- KTaO3 (potassium tantalate) [C2/c], (001) slab, film 10.5 angstroms in thickness: HSE06 hybrid DFT calculated smallest direct gap 5.286 eV [measured: bulk KTaO3 (Pm-3m): smallest direct gap 4.15 eV (295 K, spectroscopic ellipsometry)]
- CaCu2Si [R-3m], (11-20) slab, film 4.1 angstroms in thickness: MS0 (remark: doubtful: the gap is so narrow that the bands may be crossed or inverted) calculated smallest direct gap 0.079 eV
- InGaAl2P4 [I-42m], (100) slab, film 5.6 angstroms in thickness: HSE12 calculated smallest direct gap 1.990 eV
- Mg5CdS6, (010)-oriented film, ~11 Å slab cut parallel to the {110} planes of the cubic parent structure: HSE06 hybrid DFT calculated smallest direct gap 2.441 eV